Calculations on YZrGe2 in Amm2 with DFT-PBE yield a signed spin polarisation of the current (majority +, minority −) of 0.0 %. With DFT-r2SCAN, we obtain for YScSi$_{2}$H$_{2}$ in Amm2 a minimum over directions of the r2SCAN phonon-limited resistivity ρ at 300 K of 13.86 micro-ohm cm, a maximum-to-minimum directional resistivity ratio from the r²SCAN functional of 2.41, a r2SCAN electron-phonon resistivity at 77 K in the Ziman approximation of 2.37 micro-ohm cm, a temperature coefficient of resistivity (TCR) due to electron-phonon scattering at 300 K of 0.439 % per K, a Drude mean free time of electrons at 300 K from the r2SCAN functional of 20.4 fs and a plasma energy ħω_p (r2SCAN) of 3.37 eV. Calculations on SrMnSbF in P4/nmm with DFT-r2SCAN yield a m*$_{DOS}$,e of 3.64 m0, a m*$_{e}$ along the lightest axis of 1.62 m0, a heaviest principal electron mass of 6.82 m0, an energy separation to the next conduction band at the CBM of 0.00 eV, a m*$_{DOS}$,h of 3.73 m0 and a m$_{h}$* along the lightest direction of 0.38 m0. With PBEsol, at 300 K with vibrations, we obtain for ZrRuSi$_{3}$ in I4mm a V(300 K) from PBEsol including phonons of 15.90 Å^3/atom. With DFT-r2SCAN, we obtain for Ti3C2O in P63/mmc a magnetic moment of 0.00 μB/atom. Calculations on CuSi$_{2}$P$_{2}$ in I4$_{1}$/amd with PBEsol, Reuss's bound at 300 K yield a PBEsol Reuss bulk modulus K$_{R}$ at 300 K of 97.4 GPa. Calculations on Sr6Si2NH in R3 with DFT-r2SCAN yield an enthalpy of formation of -0.36 eV per atom. Calculations on CaW2O6 in R32 with DFT-r2SCAN yield an enthalpy of formation of -2.54 eV per atom. With DFT (LDA), we obtain for BaP$_{8}$ in C2/m an attenuation length at a wavelength of 30.4 nm from time-dependent DFT of 142.1 nm, an attenuation length at a wavelength of 58.4 nm from time-dependent DFT of 17.7 nm, a reflectivity at 30.4 nm (TDDFT) of 0.31 %, a reflectivity at 58.4 nm (TDDFT) of 10.7 % and a ratio of the absorption depth at 30.4 nm to that at 58.4 nm of 8.0. With r²SCAN, from the optical spectrum, we obtain for B2 LuPd a free-carrier plasma frequency ω$_{p}$ of 7.13 eV. With r²SCAN, of the electrons alone, we obtain for Cu$_{2}$AuVSe$_{4}$ in P$\bar{4}$2m a refractive index (RI) of 2.856 and a refractive index anisotropy (Δn) of 0.062. Calculations on lutetium nickel borocarbide in I4/mmm with DFT-r2SCAN yield a computed bandgap energy of 0.00 eV. Experiment gives it a band gap of 0 eV (a metal, no gap). With DFT-PBEsol, we obtain for Li3BiBrCl5 in P1 a mass density of 3.67 g cm⁻³. Calculations on Sr4Pt4SiP3 in R3 with DFT-r2SCAN yield an enthalpy of formation of -1.21 eV per atom. With DFT-r2SCAN, we obtain for TlSe-type thallium indium diselenide (temperature: 300, doping: 20) an electron m*$_{cond}$ at n = 10²⁰ cm⁻³ and 300 K of 0.47 m0, a complexity factor (n-type, 10²⁰ carriers/cm³, 300 K) of 1.2, a best-axis power factor S²σ at optimal electron doping at 300 K for a relaxation time of 10 fs of 4.6 μW/(cm K²), a p-type conductivity mass at 300 K and a doping level of 10²⁰ cm⁻³ of 0.54 m0, a Fermi surface complexity factor at 300 K for a hole concentration of 10²⁰ cm⁻³ of 1.1 and a maximum p-type power factor along the best axis at 300 K (τ = 10 fs) of 4.8 μW/(cm K²). Calculations on GaHfTc7 in Fmm2 (ISPIN = 1) with DFT-r2SCAN yield an enthalpy of formation of -0.09 eV per atom. Calculations on Lu$_{3}$GaZr$_{2}$F$_{20}$ in P1 with DFT-r2SCAN yield a magnetic moment of 0.00 μB/atom. Calculations on Cu$_{2}$AuTaSe$_{4}$ in P$\bar{4}$2m with r²SCAN, averaged at 300 K yield a mean hole effective mass m$_{h}$* of 0.73 m0. Calculations on Nb$_{8}$RhIn in P4/mmm with a learned potential, on a structure that the potential relaxed and DFT didn't yield a volume after relaxation with a machine-learning interatomic potential instead of DFT of 17.70 Å^3/atom, a MLFF formation energy E$_{form}$ of the MLFF-optimised structure without DFT re-optimisation of -0.097 eV per atom and a MLP-predicted formation energy with respect to competing phases for a structure relaxed by the MLP only, without DFT of 60 meV/atom. With DFT-HSE06, we obtain for sulfur dioxide in Aea2 a computed smallest direct band-gap energy E$_{g}$,dir of 4.84 eV. With DFT-r2SCAN, we obtain for K$_{5}$Na$_{5}$Ga$_{2}$O$_{8}$ in Pmc2$_{1}$ a magnetic moment of 0.00 μB/atom. Calculations on AgRhS$_{2}$ in R$\bar{3}$m with DFT-r2SCAN yield a computed bandgap energy of 0.91 eV. Calculations on tantalum pentaiodide in Pnma with DFT-r2SCAN yield an electric field gradient V$_{zz}$ at the I site of -41.81 10²¹ V/m², an EFG asymmetry parameter η at I of 0.30 and a highest ¹²⁷I nuclear quadrupole resonance (NQR) frequency of 205.2 MHz. Calculations on β-selenium dioxide with r²SCAN+rVV10 yield an atomic volume of 13.9 Å^3/atom. When SeO2 (P42/mbc) is measured, the volume is 14.65 Å³/atom (173 K, diffraction).